Computed values

[SevenNet-l3i5 (machine-learned potential)] monoclinic IrPd3Si4 (space group Pm): Hill shear modulus = 37.65 GPa, E_Hill = 104.6 GPa
[CHGNet 0.3.0 (machine-learned potential)] L12 Ni3Si: Hill shear modulus = 45.66 GPa, E_Hill = 128.0 GPa, elastic stiffness coefficient c11 = 257.8 GPa, elastic stiffness coefficient c12 = 196.4 GPa, elastic stiffness coefficient c44 = 59.58 GPa, νH = 0.402 [experimental value: Young's modulus 139.3 GPa]
[PET-OMAD-S (machine-learned potential)] cubic CuAl2 (space group Fm-3m), same cell size and shape as AuAl2: Hill shear modulus = 36.24 GPa, E_Hill = 86.24 GPa, elastic stiffness coefficient c11 = 83.62 GPa, elastic stiffness coefficient c12 = 27.68 GPa, elastic stiffness coefficient c44 = 43.11 GPa, νH = 0.190 [experimental value: unstrained CuAl2 (I4/mcm): shear modulus 41.4 GPa (4.2 K, ultrasonic pulse-echo), Poisson's ratio 0.34; unstrained CuAl2 (theta phase, I4/mcm): Young's modulus 109.9 GPa (4.2 K, pulse-echo-overlap ultrasound)]
[PET-OMat-S (machine-learned potential)] monoclinic GeSi9 (space group Cm): Hill shear modulus = 58.76 GPa, E_Hill = 143.1 GPa, νH = 0.217, hardness (Vickers, empirical estimate) = 8.873 GPa, longitudinal wave speed cL in a polycrystal = 7.895 km/s, aggregate shear-wave velocity VS = 4.745 km/s
[rVV10] diamond cubic Si (space group Fd-3m): Hill shear modulus = 62.86 GPa, E_Hill = 152.0 GPa, elastic stiffness coefficient c11 = 151.1 GPa, elastic stiffness coefficient c12 = 54.92 GPa, elastic stiffness coefficient c44 = 75.23 GPa [experimental value: shear modulus 64.1 GPa, Young's modulus 160 GPa (roughly), C11 166 GPa (cubic, single crystal, 298 K), C12 64 GPa (single crystal, 300 K), C44 80 GPa (cubic)]
[PET-OMAD-S (machine-learned potential)] hexagonal SiGe (space group P6_3/mmc): Hill shear modulus = 27.46 GPa, E_Hill = 74.06 GPa, ΔE (vs. R-3m phase) = 263.4 meV per atom
[r2SCAN] calcite-type CdCO3: Hill shear modulus = 36.14 GPa, E_Hill = 97.42 GPa, elastic stiffness coefficient c11 = 193.6 GPa, elastic stiffness coefficient c12 = 100.3 GPa, elastic stiffness coefficient c13 = 81.24 GPa
[MACE-MPA-0 (machine-learned potential)] cubic Sr2MgWO6 (space group Fm-3m): Hill shear modulus = 79.01 GPa, E_Hill = 196.8 GPa, elastic stiffness coefficient c11 = 224.6 GPa, elastic stiffness coefficient c12 = 80.82 GPa, elastic stiffness coefficient c44 = 84.13 GPa
[MACE-MPA-0 (machine-learned potential)] orthorhombic Cs2Se3 (space group Cmc2_1) (remark: doubtful: it relaxed to a cell whose proportions differ from the given one's by over 8%): Hill shear modulus = 4.50 GPa, E_Hill = 11.92 GPa, νH = 0.325, longitudinal wave speed cL in a polycrystal = 2.077 km/s, aggregate shear-wave velocity VS = 1.058 km/s, Debye temperature (elastic) = 101.9 K
[PET-MAD-S 1.6 (machine-learned potential)] cubic BaMoO3: Hill shear modulus = 89.77 GPa, E_Hill = 228.2 GPa, elastic stiffness coefficient c11 = 290.5 GPa, elastic stiffness coefficient c12 = 103.8 GPa, elastic stiffness coefficient c44 = 87.46 GPa, νH = 0.271 [experimental value: shear modulus 94 GPa (cubic perovskite)]
[MACE-MPA-0 (machine-learned potential)] trigonal SbB5N6 (space group P3m1): Hill shear modulus = 115.6 GPa, E_Hill = 306.1 GPa, elastic stiffness coefficient c11 = 620.6 GPa, elastic stiffness coefficient c12 = 161.3 GPa, elastic stiffness coefficient c13 = 137.2 GPa, elastic stiffness coefficient c33 = 504.5 GPa
[PET-MAD-S 1.6 (machine-learned potential)] monoclinic Cd6S2SeTe3 (space group Cm): Hill shear modulus = 12.88 GPa, E_Hill = 35.26 GPa
[SevenNet-l3i5 (machine-learned potential)] tetragonal Cu2ScN2I (space group I-4m2): Hill shear modulus = 28.65 GPa, E_Hill = 79.92 GPa, elastic stiffness coefficient c11 = 172.6 GPa, elastic stiffness coefficient c12 = 131.7 GPa, elastic stiffness coefficient c13 = 94.92 GPa, elastic stiffness coefficient c33 = 161.2 GPa
[MACE-MPA-0 (machine-learned potential)] AuAlSe2 (space group P3m1): Hill shear modulus = 7.34 GPa, E_Hill = 20.95 GPa, elastic stiffness coefficient c11 = 51.25 GPa, elastic stiffness coefficient c12 = 37.01 GPa, elastic stiffness coefficient c13 = 47.96 GPa, elastic stiffness coefficient c33 = 91.03 GPa
[MACE-MPA-0 (machine-learned potential)] WRu3 (space group Pm-3m), on the lattice of NbRu3: Hill shear modulus = 169.7 GPa, E_Hill = 422.1 GPa, elastic stiffness coefficient c11 = 454.3 GPa, elastic stiffness coefficient c12 = 184.6 GPa, elastic stiffness coefficient c44 = 197.9 GPa, νH = 0.244
[PET-OMat-S (machine-learned potential)] hexagonal TaSiC2 (space group P6_3mc): Hill shear modulus = 82.33 GPa, E_Hill = 215.8 GPa, elastic stiffness coefficient c11 = 342.4 GPa, elastic stiffness coefficient c12 = 122.2 GPa, elastic stiffness coefficient c13 = 90.72 GPa, elastic stiffness coefficient c33 = 419.9 GPa